Computed values

At the r2SCAN+rVV10 level, orthorhombic Hg2CdTe2S (Imm2, #44) shows a formation energy of -0.30 eV per atom.
According to DD-r2SCANH with spin-orbit coupling, MgZnTi2O6 (R3) has an excess of the least direct gap over the band gap by DD-r2SCANH of 0.06 eV.
At the r2SCAN's bands fitted to HSE06's (with spin-orbit coupling) level, LaY3Se6 (P21/m) shows a band gap of the bands used, in HSE06 with spin-orbit coupling of 1.35 eV.
According to DFT-r2SCAN, orthorhombic Pd4SnSb3 (Imm2, #44) has a net magnetic moment of 0.00 μB per atom.
According to DFT-r2SCAN, tetragonal Ca3Ta2O8 (I4_1/a, #88) has a bulk modulus of 130 GPa.
At the DFT-r2SCAN level, trigonal Ba3Nb6Si4O26 (P31m, #157) (ISPIN = 1) shows a formation energy of -3.11 eV per atom.
At the Meep, on r2SCAN level, triclinic Fe2Al13 (P-1, #2) shows a wire-grid extinction ratio at 193 nm of 8.5 dB and a wire-grid transmittance at 193 nm of 28 %.
According to r2SCAN's bands fitted to HSE06's (with spin-orbit coupling), Cu2ZnSiSe2S2 (P1) (temperature: 300, bands: hse06, carriers: holes, doping: 19) has a band gap of the bands used, in HSE06 with spin-orbit coupling of 2.38 eV.
According to harmonic phonons (r2SCAN+U, with PBEsol+U's Born charges), K3Ni2O4 (Cmcm) has a lowest optical phonon at Γ (negative if imaginary) by r2SCAN+U of 20 cm⁻¹, a highest phonon at Γ without the LO shift by r2SCAN+U of 706 cm⁻¹, a lowest phonon among the waves that double the cell (negative if imaginary) by r2SCAN+U of 21 cm⁻¹, a most imaginary phonon (negative, or 0 if there is none) by r2SCAN+U of 0 cm⁻¹, a top of the phonon spectrum by r2SCAN+U of 727 cm⁻¹ and a mean phonon frequency by r2SCAN+U of 295 cm⁻¹.
At the DFT-r2SCAN level, CuAl2AsSe2 (I-4m2) shows a net magnetic moment of 0.00 μB per atom.
At the DFT-HSE06 level, monoclinic KSbS2 (C2/c, #15) shows a calculated band gap of 2.21 eV. Measurements on KSbS2 (C2/c) find a band gap of 1.67 eV (polycrystal, 300 K, database entry flagged as not calculated).
At the DFT-r2SCAN level, rhombohedral InGeTe3 (R-3, #148) shows a volume of 33.5 Å³ per atom.
According to r2SCAN+rVV10, BiInTa2O8 (P2/c) has a net magnetic moment of 0.00 μB per atom.
At the r2SCAN+rVV10 level, orthorhombic Li2Tl2GeTe4 (Fmm2, #42) shows a volume of 29.0 Å³ per atom.
According to r2SCAN+rVV10, Ba6NiAg2 (P21/c) has a formation energy of -0.07 eV per atom.
At the r2SCAN+rVV10 level, tetragonal ZnInAlSe4 (I-4, #82) shows a shear modulus of 23 GPa and a Young's modulus of 58 GPa.
According to DFT-r2SCAN, the hexagonal Nb2Fe3Al(11-20) surface (P6_3/mmc, #194) has a work function of 4.18 eV.
At the DFT-r2SCAN level, monoclinic Nb6C5 (C2/m) shows a plasma energy in r2SCAN of 3.72 eV, a resistivity at 300 K of a square wire 8 nm wide in r2SCAN of 44.1 μΩ cm, a phonon-limited resistivity at 77 K by Ziman's formula in r2SCAN of 2.87 μΩ cm, a Drude lifetime of the electrons at 300 K in r2SCAN of 10.2 fs, a rise of the phonon-limited resistivity with temperature at 300 K in r2SCAN of 0.455 % per K and a ratio of the highest to the lowest resistivity by direction of 1.50.
According to r2SCAN+rVV10, tetragonal Cu2BeSnTe4 (I-4, #82) has a static dielectric constant of 14.7.
According to r2SCAN, for the best-conducting or the mean polarisation, LuFeC2 (Amm2) (remark: above a zero of ε1 at 1.13 eV that is too damped to count) has an energy of the lowest plasmon for the best-conducting or the mean polarisation of 17.97 eV.
According to DFT-r2SCAN, monoclinic Mg3TcN4 (P2/c, #13) has a formation energy of -0.66 eV per atom.
At the DFT-r2SCAN level, the (210) surface of Fe6RhSi (P4/mmm) shows a surface energy of 2.39 J/m².
At the phonons at Γ and the response to a field (r2SCAN) level, orthorhombic Mg2Cd3TeS4 (Cmc2_1, #36) (temperature: 900, bands: hse06, carriers: electrons, doping: 19) shows a static permittivity, as AMSET was given it of 8.5 and a polar phonon's effective energy of 34 meV.
At the DFT-r2SCAN level, the cubic Fe2TiIn(110) surface (Fm-3m, #225) shows a surface energy of 1.48 J/m².
According to DFT-r2SCAN, rhombohedral Pr2MgGeO6 (R-3, #148) has a lattice thermal conductivity in its best direction at 300 K by the Boltzmann equation in r2SCAN of 3.27 W/(m K).
At the DFT-r2SCAN level, Cu2CdGeSeS3 (Cm) shows a formation energy of -0.49 eV per atom.
At the Meep, on r2SCAN level, orthorhombic Mn4FeGa (Amm2, #38) (gap: HSE06, wavelength: 248, period: 100, width: 30, height: 150) shows a wire-grid extinction ratio at 248 nm of 26.9 dB and a wire-grid transmittance at 248 nm of 47 %.
At the DFT-r2SCAN level, monoclinic Sn5Se7 (C2/m, #12) shows a net magnetic moment of 0.00 μB per atom.
According to DFT-r2SCAN, rhombohedral NiTiF6 (R-3, #148) has a largest atomic moment of 1.73 μB, a magnetisation of 0.00 T and a lead of parallel spins over the best other order of -4 meV per magnetic atom.
According to Boltzmann equation in r2SCAN, orthorhombic CuInSeS (I2_12_12_1, #24) (temperature: 300) has a mean lattice thermal conductivity at 300 K by the Boltzmann equation in r2SCAN of 6.33 W/(m K), a lattice thermal conductivity in its worst direction at 300 K by the Boltzmann equation in r2SCAN of 6.16 W/(m K), a ratio of the best direction's lattice thermal conductivity to the worst's at 300 K by the Boltzmann equation in r2SCAN of 1.05, a mean width of the phonons, as a share of their frequency, at 300 K by the Boltzmann equation in r2SCAN of 2.87 % and a share of the lattice thermal conductivity that is tunnelling between modes at 300 K by the Boltzmann equation in r2SCAN of 1.68 %.
According to DFT-r2SCAN, orthorhombic Ba2Pt3 (Cmce, #64) has a volume of 25.2 Å³ per atom.
According to r2SCAN+U, LiCrGe2O6 (C2/c) has a density of 4.47 g/cm³ and an energy above competing phases of 43 meV/atom.